First-principles data

We ran DFT (PBEsol) on a Sn dopant on a Bi site in Li6SbBi in R-3m, rhombohedral (in-plane biaxial strain of -0.5%, (0001) orientation (pseudocubic {111}), 1-in-4 substitution) (remark: doubtful) and found that its calculated largest energy gap near the Fermi level is 0.200 eV. When a Ga dopant on a Cd site in CdInAlO4 in R3m, rhombohedral (1-in-4 replacement) is calculated with DFT (PBE), the calculated largest energy gap near the Fermi level is 1.084 eV and the calculated ε(lowest unoccupied) − ε(highest occupied) is 0.000 eV. When CdZn3SeSTe2 in Cm, monoclinic is calculated with DFT (PBEsol), the calculated largest energy gap near the Fermi level is 0.519 eV and the calculated ε(lowest unoccupied) − ε(highest occupied) is 0.519 eV. When MgZnGe2O6 in R3 is calculated with DFT (PBE), the calculated largest energy gap near the Fermi level is 2.945 eV and the calculated ε(lowest unoccupied) − ε(highest occupied) is 2.945 eV. We ran PBE+D3(BJ) on GaAl4As4Sb in Cm and found that its calculated largest energy gap near the Fermi level is 0.203 eV and its calculated ε(lowest unoccupied) − ε(highest occupied) is 0.203 eV. When Zn2SeS in P-4m2 (under +2% of biaxial strain in the (001) plane) is calculated with DFT-LDA, the calculated largest energy gap near the Fermi level is 1.577 eV and the calculated ε(lowest unoccupied) − ε(highest occupied) is 1.577 eV. We ran DFT (PBE) on a neutral C self-interstitial in 15R-SiC (40-site supercell) (remark: doubtful: the moment doesn't fit the electron count, so bands are partly filled on this k-mesh) and found that its calculated largest energy gap near the Fermi level is 0.850 eV and its calculated ε(lowest unoccupied) − ε(highest occupied) is 0.000 eV. As measured, undoped SiC (15-layer polytype, R3m) has a band gap of 2.99 eV (optical). We ran vdW-DF-cx on an In dopant on a W site in a sheet of WSeTe (1-in-12 replacement) and found that its calculated largest energy gap near the Fermi level is 0.478 eV and its calculated ε(lowest unoccupied) − ε(highest occupied) is 0.000 eV. We ran DFT (PBE) on a neutral O vacancy (site 3 of 3) in MgZn2O3 in Cmc21, orthorhombic (24-site supercell) and found that its calculated largest energy gap near the Fermi level is 1.498 eV and its calculated ε(lowest unoccupied) − ε(highest occupied) is 1.498 eV. In experiments on MgZn2O3 (alloy, P63mc), the band gap is 3.99 eV (film, optical transmission). When a neutral N vacancy in Ge3N4 in I-43d, cubic (28-site supercell) is calculated with PBEsol+D3, the calculated largest energy gap near the Fermi level is 0.797 eV and the calculated ε(lowest unoccupied) − ε(highest occupied) is 0.000 eV. When Si substituting for Hf (site 2 of 2) in Hf3ZrO8 in P-4m2 (16.7% Si) is calculated with RPBE, the calculated largest energy gap near the Fermi level is 4.430 eV and the calculated ε(lowest unoccupied) − ε(highest occupied) is 4.430 eV. When a Sr dopant on a K site in ordered K0.5Rb0.5H in P4/mmm, tetragonal (1-in-8 replacement) is calculated with LAK, the calculated largest energy gap near the Fermi level is 3.021 eV and the calculated ε(lowest unoccupied) − ε(highest occupied) is 0.000 eV. When a N dopant on an O site (6-fold site) in A-type Y2O3 (dopant: N, 16.7%) is calculated with DFT (PBE), the calculated largest energy gap near the Fermi level is 3.273 eV and the calculated ε(lowest unoccupied) − ε(highest occupied) is 0.000 eV. When undoped Y2O3 (Ia-3) is measured, the band gap is 5.5 eV. We ran r2SCAN meta-GGA on RbLuOS in R3m, rhombohedral and found that its calculated largest energy gap near the Fermi level is 2.534 eV and its calculated ε(lowest unoccupied) − ε(highest occupied) is 2.534 eV. We ran r2SCAN+rVV10 on B20 RuSi and found that its calculated largest energy gap near the Fermi level is 0.295 eV and its calculated ε(lowest unoccupied) − ε(highest occupied) is 0.295 eV. Experiment gives it a band gap of 0.31 eV (activated resistivity). We ran HSE06 hybrid DFT on a free-standing 2D crystal of VF4 (remark: doubtful) and found that its calculated largest energy gap near the Fermi level is 3.641 eV. We ran DFT (PBE) on an In dopant on a Si site in ordered Si0.5Ge0.5 in P3m1, trigonal (1-in-18 replacement) and found that its calculated largest energy gap near the Fermi level is 0.216 eV and its calculated ε(lowest unoccupied) − ε(highest occupied) is 0.000 eV. In the lab, Si0.5Ge0.5 (alloy, amorphous) shows an optical gap of 1.45 eV (film, hydrogenated a-Si,Ge:H, about 50 at.% Ge, glow discharge, Tauc plot). We ran HSE06 hybrid DFT on a La dopant on a Sc site in ScBiO3 in R3c, rhombohedral (1-in-6 replacement) and found that its calculated largest energy gap near the Fermi level is 3.830 eV and its calculated ε(lowest unoccupied) − ε(highest occupied) is 3.830 eV. When a Sc dopant on a Mg site in Mg2OsH6 in Fm-3m, cubic (1-in-8 replacement) is calculated with HSE06 hybrid DFT, the calculated largest energy gap near the Fermi level is 4.118 eV and the calculated ε(lowest unoccupied) − ε(highest occupied) is 0.000 eV. When a neutral Cl vacancy in Cs2SnCl6 in Fm-3m, cubic (36-site supercell) is calculated with DFT-LDA (remark: doubtful: the moment doesn't fit the electron count, so bands are partly filled on this k-mesh), the calculated largest energy gap near the Fermi level is 1.676 eV and the calculated ε(lowest unoccupied) − ε(highest occupied) is 0.000 eV. Experimentally, undoped Cs2SnCl6 (Fm-3m) has an optical gap of 4.89 eV (powder, diffuse reflectance). We ran r2SCAN meta-GGA on a neutral Ge vacancy (site 3 of 5) in ordered Si0.5Ge2.5N4 in Cc, monoclinic (28-site supercell) and found that its calculated largest energy gap near the Fermi level is 1.753 eV and its calculated ε(lowest unoccupied) − ε(highest occupied) is 0.273 eV. When a W dopant on an In site in AlInO3 in R3c, rhombohedral (1-in-8 replacement) is calculated with DFT (PBE), the calculated largest energy gap near the Fermi level is 2.678 eV and the calculated ε(lowest unoccupied) − ε(highest occupied) is 0.000 eV. When neutral Se on the S site (site 5 of 5) in Cd6S5Se in P3m1, trigonal (36-site supercell) is calculated with PBE0@PBE, the calculated largest energy gap near the Fermi level is 2.381 eV and the calculated ε(lowest unoccupied) − ε(highest occupied) is 2.381 eV. We ran PBE0@PBE on Zn3Al2SnO8 in Cm, monoclinic and found that its calculated largest energy gap near the Fermi level is 4.429 eV and its calculated ε(lowest unoccupied) − ε(highest occupied) is 4.429 eV. When Cd3S2Se in Cm, monoclinic is calculated with HSE06 hybrid DFT, the calculated largest energy gap near the Fermi level is 1.956 eV and the calculated ε(lowest unoccupied) − ε(highest occupied) is 1.956 eV. We ran DFT-LDA on Sn substituting for Ge (site 2 of 3) in Ge3Si11 in Cm (1 in 6) (remark: doubtful: the k-points may have missed a band edge, or a crossing of bands) and found that its calculated largest energy gap near the Fermi level is 0.462 eV and its calculated ε(lowest unoccupied) − ε(highest occupied) is 0.462 eV. We ran HSE06@PBE on ordered W0.5Mo0.5Se2 in P-6m2, hexagonal and found that its calculated largest energy gap near the Fermi level is 1.246 eV and its calculated ε(lowest unoccupied) − ε(highest occupied) is 1.246 eV. When W0.5Mo0.5Se2 (monolayer, P63/mmc) is measured, the optical gap is 1.57 eV (monolayer, 300 K, photoluminescence). When Mo2SSe3 in P-6m2 is calculated with HSE06 hybrid DFT, the calculated largest energy gap near the Fermi level is 0.874 eV and the calculated ε(lowest unoccupied) − ε(highest occupied) is 0.874 eV. When NaBS2 in P21/c, monoclinic is calculated with DFT-LDA, the calculated largest energy gap near the Fermi level is 1.969 eV and the calculated ε(lowest unoccupied) − ε(highest occupied) is 1.969 eV. We ran GFN1-xTB (tight binding) on a neutral Si interstitial in GeSi4 in C2 (30-atom cell) and found that its calculated largest energy gap near the Fermi level is 0.359 eV and its calculated ε(lowest unoccupied) − ε(highest occupied) is 0.000 eV. As measured, Si0.8Ge0.2 (alloy, amorphous) has an optical gap of 1.62 eV (film, hydrogenated (a-Si1-xGex:H), glow discharge). We ran HSE06@PBE on a neutral Ga-on-Al antisite (site 2 of 2) in GaAl2Sb3 in P3m1 (24-atom cell) and found that its calculated largest energy gap near the Fermi level is 1.114 eV and its calculated ε(lowest unoccupied) − ε(highest occupied) is 1.114 eV. When a N dopant on an O site (next to 1 Sb) in Cs2BiSbO4 in C2, monoclinic (dopant: N, 25%) is calculated with HSE06 hybrid DFT, the calculated largest energy gap near the Fermi level is 1.392 eV, the calculated ε(lowest unoccupied) − ε(highest occupied) is 1.072 eV, the net magnetic moment of the simulation cell (spin only) is 1 μB and the max. atomic spin moment ms is 0.351 μB.